Simulation summary

| crystal | space group | system | experimental value | functional | remark | calculated band gap [eV] |
|---|---|---|---|---|---|---|
| AgMo | #65 | [010], [100] shear strain component = +0.75% | - | AM05 | - | 0.0 |
| Ga3Zn3Pt4 | #10 | - | - | DFT-LDA | - | 0.0 |
| Te2Ta2O9 | #43 | - | - | HSE06 hybrid DFT | - | 4.1 |
| PtSn2S5Se | #8 | biaxially strained by +1% in the (100) plane | - | HSE06@PBE | - | 1.5 |
| MoZr2NbB8 | #47 | - | - | WC | - | 0.0 |
| gamma-phosphorus(V) nitride | - | (001)-plane biaxial strain: -3.6%, cell clamped out of plane | P3N5 (amorphous): optical gap = 5.1 eV (film, approximate value) | PBE+D3(BJ) | - | 2.5 |
| alpha-molybdenum(IV) telluride | - | - | band gap = 1.0 eV (indirect, bulk) | DFT-LDA | - | 0.6 |
| MoSeTe | #164 | biaxially strained by +3% in the (0001) plane | - | HSE06@PBE | - | 0.7 |
| HfCl4 (hafnium(IV) chloride) | #13 | uniaxial [001] strain of -1% | - | HSE06@PBE | - | 5.4 |
| VTiO4 | #47 | (001)-plane biaxial strain: -1.5%, cell clamped out of plane | - | r2SCAN meta-GGA | - | 0.0 |
| LaSi2NbO8 | #119 | biaxially strained by +2.4% in the (100) plane | - | HSE06@PBE | - | 4.0 |
| GeSb2Te4 | I-4m2 | at 2 GPa | - | DFT-LDA | - | 0.0 |
| AlGa2P3 | #156 | biaxially strained by +1.2% in the (0001) plane | - | DFT (PBEsol) | - | 1.4 |
| Al2LuLaO6 | #121 | - | - | PBE+D4 | - | 3.8 |
| Ti3SrBa2O9 | #65 | uniaxial [100] strain of +0.8% | - | r2SCAN meta-GGA | - | 2.2 |
| SnSSe | - | nanosheet | - | WC | - | 0.9 |
| Ga2Ca5As6 | #55 | under 2 GPa | - | HSE06@PBE | - | 0.7 |
| Au3Be4In | #146 | - | - | SCAN | - | 0.0 |
| CuPt-ordered AlGaAs2 | #160 | - | - | PBE+D3(BJ) | - | 0.9 |
| GaN | P63/mmc | - | GaN (wurtzite, P63mc): band gap = 3.4 eV (optical) | PBE0@PBE | - | 3.2 |
| hexagonal cadmium(II) sulfide | - | - | band gap = 2.41 eV | HSE06 hybrid DFT | - | 1.9 |
| GaIn2ScO6 | #146 | - | - | DFT (PBEsol) | - | 2.6 |
| Sb2RuFeO6 | #146 | - | - | HSE06 hybrid DFT | doubtful | 0.0 |
| Ge4SSe3 | Pmc21 | - | GeS0.25Se0.75 (alloy, Pnma): band gap = 1.27 eV (nanostructure, diffuse reflectance) | HSE06@PBE | doubtful: the step to a band edge, which was taken from another method's bands, may not hold here | 1.2 |
| SiGe3O8 | #65 | - | - | HSE06@PBE | - | 3.9 |
| hexagonal lanthanum(III) oxide | #164 | - | band gap = 5.5 eV | GW (G0W0 from PBEsol) | - | 5.5 |
| WMoSe4 | P-6m2 | -1% biaxial strain in the (0001) plane | Mo0.5W0.5Se2 (monolayer, P63/mmc): optical gap = 1.57 eV (monolayer, 300 K, photoluminescence) | HSE06@PBE | - | 1.2 |
| Zn2CdMgO4 | #25 | biaxially strained by -1% in the (100) plane | - | DFT (PBE) | - | 0.7 |
| W2MoO9 | Cmmm | +0.5% biaxial strain in the (001) plane | - | DFT (PBEsol) | - | 0.2 |
| TaTiBa2O6 | #123 | biaxially strained by +2% in the (001) plane | - | RPBE | - | 0.0 |
| Ga4AsSb3 | #38 | - | GaAs0.25Sb0.75 (alloy, F-43m): band gap = 0.68 eV (polycrystal, 300 K, optical) | HSEsol | doubtful: the step to a band edge, which was taken from another method's bands, may not hold here | 0.0 |
| MoW | #74 | uniaxial [010] strain of +1.2% | - | WC | - | 0.0 |